VO$_{2}$ (vanadium dioxide) (space group P$\bar{1}$, No. 2), (100) surface, 4.6 Å film / HSE06 / EA: 3.72 eV
InGa$_{2}$AlAs$_{4}$ (space group P$\bar{4}$2m, No. 111), magnesium incorporated on the indium sublattice, 1 in 4 / SCAN+rVV10 (remark: doubtful: it includes the strain energy of another functional's geometry) / substitution energy: 0.12 eV
La$_{2}$PdNiSb$_{2}$(11$\bar{2}$0) slab (space group P$\bar{6}$m2, No. 187), 9.0 Å film / HSE06 / calculated minimum vertical band gap: 0.790 eV
Ba$_{2}$Ag$_{4}$Sn$_{3}$Bi (space group P$\bar{4}$m2, No. 115), antimony incorporated on the tin sublattice (4-fold site), 1 in 12 / r2SCAN / density of states within about 0.4 eV of the Fermi energy: 0.440 states/eV per atom
(100)-oriented SnCuAg2Se4 surface (space group I-4), 14.7 Å film / PBEsol / electron work function: 5.09 eV
BaSnBi$_{2}$ (space group Cmcm, No. 63) / PBEsol / G$_{VRH}$: 11.18 GPa / E$_{VRH}$: 30.62 GPa / Poisson's ratio from the Hill-averaged bulk and shear moduli: 0.369 / longitudinal wave speed c$_{L}$ in a polycrystal: 2.546 km/s / aggregate shear-wave velocity V$_{S}$: 1.159 km/s / Debye characteristic temperature from elastic data: 120.5 K
ScPdSi(11$\bar{2}$0) slab (space group P$\bar{6}$m2, No. 187), 10.6 Å film / r2SCAN (remark: doubtful: the cells may differ in a second way, such as a distortion that only some of them made, so their differences needn't come from the stated change) / density of states within about 0.2 eV of the Fermi energy: 0.424 states/eV per atom
Ca$_{4}$InSb(101) slab (space group P4/mmm, No. 123), 8.6 Å film / HSE06 / calculated E$_{g}$: 0.43 eV
C1b MnPtSn / LDA / density of states within about 0.4 eV of the Fermi energy: 0.649 states/eV per atom / spin polarization near the Fermi level: -15.91 % / maximum atom-resolved spin moment: 3.506 μB; vs measured: ordered moment 3.52 μB (cubic half-Heusler, for Mn, 2 K, powder neutron diffraction)
Sr3Ta4O12 (space group Im-3), neutral Ta vacancy, 38-atom cell, from the pure elements / HSE06 (remark: doubtful: it includes the strain energy of another functional's geometry) / energy of formation: 6.14 eV
W2ReMoS6Se2, sheet / HSE06 (remark: doubtful) / electron work function: 4.52 eV
Ta$_{2}$Cr$_{3}$Mn (space group Cmmm, No. 65) / r2SCAN (remark: doubtful) / ΔE$_{mix}$ vs. Cmmm Cr$_{5}$Mn and Cmmm Ta$_{5}$Mn: 52.12 meV/atom